Crystal	Symmetry	System	observed	Functional	Result
LuScO₂	#166	-	-	DFT (PBEsol)	lattice parameter along the a axis 3.451 Å; c-axis length 18.13 Å; mass per unit volume 6.709 g cm⁻³; average nearest-neighbor distance ⟨d_NN⟩ 2.063 Å
TiTa₂Mo₃	#35	-	-	DFT (r2SCAN)	lattice parameter along the a axis 3.180 Å; b lattice parameter 4.594 Å; c-axis length 13.59 Å; mass per unit volume 11.67 g cm⁻³; average nearest-neighbor distance ⟨d_NN⟩ 2.720 Å
FrRb2TaO4	I-42m	+2% biaxial strain in the (001) plane	-	DFT (r2SCAN)	lattice parameter along the a axis 6.965 Å; c-axis length 8.020 Å; mass per unit volume 5.455 g cm⁻³; average nearest-neighbor distance ⟨d_NN⟩ 2.277 Å; shortest bond length from Rb to its first coordination sphere 2.797 Å; largest Rb–ligand distance in the first coordination shell 2.797 Å
RbCd₂BO₃Br₂	#155	-	-	DFT (r2SCAN)	lattice parameter along the a axis 5.271 Å; c-axis length 30.74 Å; mass per unit volume 3.562 g cm⁻³; average nearest-neighbor distance ⟨d_NN⟩ 2.053 Å; mean Br NN distance 2.589 Å
BaLaAu2Sn2	C2/m	-	-	DFT (PBEsol)	lattice parameter along the a axis 8.382 Å; b lattice parameter 4.839 Å; c-axis length 8.151 Å; mass per unit volume 9.117 g cm⁻³; average nearest-neighbor distance ⟨d_NN⟩ 3.011 Å; average distance between Ba and its 14 nearest neighbours 3.737 Å
perovskite KZnF3	Pm-3m	-	a = 4.06 Å (perovskite, cubic perovskite cell), density = 4.024 g/cm³ (cubic perovskite, 295 K, X-ray density)	DFT (r2SCAN)	lattice parameter along the a axis 4.046 Å; mass per unit volume 4.047 g cm⁻³; average nearest-neighbor distance ⟨d_NN⟩ 2.191 Å
hexagonal perovskite cesium magnesium chloride	-	-	a = 7.269, c = 6.187 Å (hexagonal, CsNiCl3 type, single crystal, X-ray diffraction), density = 3.09 g/cm³ (hexagonal, CsNiCl3 type, single crystal, X-ray density)	DFT (r2SCAN)	lattice parameter along the a axis 7.289 Å; c-axis length 6.162 Å; mass per unit volume 3.087 g cm⁻³; average nearest-neighbor distance ⟨d_NN⟩ 2.726 Å
ordered Ba₀.₂₅Ca₀.₇₅Se	#123	at p = 2 GPa	-	hybrid DFT (HSE06)	lattice parameter along the a axis 4.313 Å; c-axis length 12.07 Å; mass per unit volume 4.243 g cm⁻³; average nearest-neighbor distance ⟨d_NN⟩ 2.934 Å
TiAg₃	#194	+1% (0001) biaxial strain	-	DFT (PBEsol)	lattice parameter along the a axis 5.831 Å; c-axis length 4.581 Å; mass per unit volume 9.146 g cm⁻³; average nearest-neighbor distance ⟨d_NN⟩ 2.836 Å; shortest bond length from Ag to its first coordination sphere 2.836 Å; largest Ag–ligand distance in the first coordination shell 2.935 Å
SnPtS4	P-3m1	at 1 GPa	-	r2SCAN+D3(BJ)	lattice parameter along the a axis 3.591 Å; c-axis length 10.84 Å; mass per unit volume 6.060 g cm⁻³; average nearest-neighbor distance ⟨d_NN⟩ 2.471 Å; shortest bond length from Sn to its first coordination sphere 2.548 Å; largest Sn–ligand distance in the first coordination shell 2.548 Å
CsZnInBr2Cl4	C2	-	-	DFT (r2SCAN)	lattice parameter along the a axis 6.717 Å; b lattice parameter 11.20 Å; c-axis length 8.025 Å; mass per unit volume 3.393 g cm⁻³; average nearest-neighbor distance ⟨d_NN⟩ 2.617 Å; lattice parameter β (conventional cell) 94.52 deg
Rb₂InScS₄	#164	-	-	DFT (r2SCAN)	lattice parameter along the a axis 3.885 Å; c-axis length 15.20 Å; mass per unit volume 3.836 g cm⁻³; average nearest-neighbor distance ⟨d_NN⟩ 2.805 Å
ordered AlAs₀.₈Sb₀.₂	#82	-	-	DFT (r2SCAN)	lattice parameter along the a axis 9.129 Å; c-axis length 5.777 Å; mass per unit volume 3.837 g cm⁻³; average nearest-neighbor distance ⟨d_NN⟩ 2.480 Å; shortest bond length from As to its first coordination sphere 2.461 Å; largest As–ligand distance in the first coordination shell 2.474 Å
Cs₅H₃F₂	#12	+2.4% (001) biaxial strain	-	DFT (r2SCAN)	lattice parameter along the a axis 14.87 Å; b lattice parameter 4.485 Å; c-axis length 10.62 Å; mass per unit volume 3.811 g cm⁻³; average nearest-neighbor distance ⟨d_NN⟩ 3.063 Å; shortest bond length from Cs to its first coordination sphere 3.024 Å
MgYIr₂Ga₂	#164	-	-	DFT (r2SCAN)	lattice parameter along the a axis 4.316 Å; c-axis length 6.548 Å; mass per unit volume 10.02 g cm⁻³; average nearest-neighbor distance ⟨d_NN⟩ 2.646 Å; shortest bond length from Ir to its first coordination sphere 2.506 Å; largest Ir–ligand distance in the first coordination shell 2.752 Å
LiSrZnF₆	#149	-	-	DFT (r2SCAN)	lattice parameter along the a axis 5.133 Å; c-axis length 5.235 Å; mass per unit volume 3.808 g cm⁻³; average nearest-neighbor distance ⟨d_NN⟩ 1.999 Å
SnNb2O6	C2/c	-	SnNb2O6 (C2/c): a = 17.12 Å (film, 20 nm, X-ray diffraction, on the paper's own axes)	DFT (r2SCAN)	lattice parameter along the a axis 17.17 Å; b lattice parameter 4.891 Å; c-axis length 5.587 Å; mass per unit volume 5.673 g cm⁻³; average nearest-neighbor distance ⟨d_NN⟩ 1.910 Å; lattice parameter β (conventional cell) 91.42 deg
VF5	P4/n	at 6 GPa	-	HSE06+D3	lattice parameter along the a axis 5.709 Å; mass per unit volume 3.578 g cm⁻³; largest F–ligand distance in the first coordination shell 1.722 Å
YPt₃P	#99	-3% (001) biaxial strain	-	DFT (r2SCAN)	lattice parameter along the a axis 3.858 Å; c-axis length 5.621 Å; mass per unit volume 14.00 g cm⁻³; average nearest-neighbor distance ⟨d_NN⟩ 2.420 Å; shortest bond length from Pt to its first coordination sphere 2.254 Å; largest Pt–ligand distance in the first coordination shell 2.351 Å
Ca₂AuCu	#38	-	-	DFT (r2SCAN)	lattice parameter along the a axis 4.398 Å; b lattice parameter 4.117 Å; c-axis length 10.81 Å; mass per unit volume 5.779 g cm⁻³; average nearest-neighbor distance ⟨d_NN⟩ 2.839 Å
indium monosulfide	#166	-3% (0001) biaxial strain	unstrained InS (Pnnm): density = 5.18 g/cm³	r2SCAN+D3(BJ)	lattice parameter along the a axis 3.759 Å; c-axis length 24.94 Å; mass per unit volume 4.795 g cm⁻³; average nearest-neighbor distance ⟨d_NN⟩ 2.496 Å; shortest bond length from In to its first coordination sphere 2.496 Å; largest In–ligand distance in the first coordination shell 2.786 Å
Sr₂AlVO₆	#225	-	-	DFT (PBEsol)	lattice parameter along the a axis 7.578 Å; mass per unit volume 5.330 g cm⁻³; average nearest-neighbor distance ⟨d_NN⟩ 2.043 Å
La₂Pd₂GeAs	#187	at p = 4 GPa	-	DFT (r2SCAN)	lattice parameter along the a axis 4.333 Å; c-axis length 8.094 Å; mass per unit volume 8.054 g cm⁻³; average nearest-neighbor distance ⟨d_NN⟩ 2.736 Å; shortest bond length from La to its first coordination sphere 3.206 Å; largest La–ligand distance in the first coordination shell 3.229 Å
ordered Sn₀.₅Ge₀.₅	#164	at p = 1 GPa	-	DFT (r2SCAN)	lattice parameter along the a axis 4.282 Å; c-axis length 7.175 Å; mass per unit volume 5.578 g cm⁻³; average nearest-neighbor distance ⟨d_NN⟩ 2.609 Å; shortest bond length from Sn to its first coordination sphere 2.643 Å; largest Sn–ligand distance in the first coordination shell 2.736 Å